Calculated properties

Crystal	Space group	System	Theory	Remark	Result	experiment
cubic CdF$_{2}$(110)	-	11.2 Å thick film	optB86b-vdW	-	VBM depth below vacuum 7.43 eV	CdF2 (Fm-3m): ionisation energy 11.7 eV (photoemission threshold, Ar-sputtered and annealed surface, UPS)
NbMo$_{2}$ intermetallic	Fmmm, #69	-	PBEsol	-	transverse sound velocity v$_{t}$ of the polycrystalline aggregate 3.256 km/s; elastic-constant Debye temperature T$_{D}$ 431.3 K	-
ZrTiN2	R-3m	(11-20) surface, 6.2 Å film	PBEsol	-	work function 2.97 eV	-
tungsten molybdenum carbide (WMo$_{2}$C$_{3}$)	P$\bar{6}$m2, #187	(11$\bar{2}$0) surface plane, 8.6 Å thick film	r²SCAN	-	surface formation energy 3.72 J/m^2	-
In$_{6}$PAs$_{5}$	P3m1, #156	-	HSE06	doubtful	theoretical maximum bandgap in the neighbourhood of the Fermi energy 0.519 eV	-
CrB-type CaSi	Cmcm	-	RPBE	doubtful: it includes the strain energy of another functional's geometry	formation energy -0.49 eV per atom	formation enthalpy -99.21 kJ/mol (powder, 298 K, Knudsen effusion mass spectrometry and microbalance)
In$_{2}$AlP$_{2}$Sb(010)	Imm2, #44	10.6 Å thick film	r²SCAN	-	theoretical minimum direct energy gap 0.997 eV	-
cobalt indium antimonide (Co$_{2}$InSb)	C2/m, #12	(100) surface plane, 6.0 Å thick film	MACE-MPA-0 (machine-learned potential)	-	surface formation energy 1.10 J/m^2	-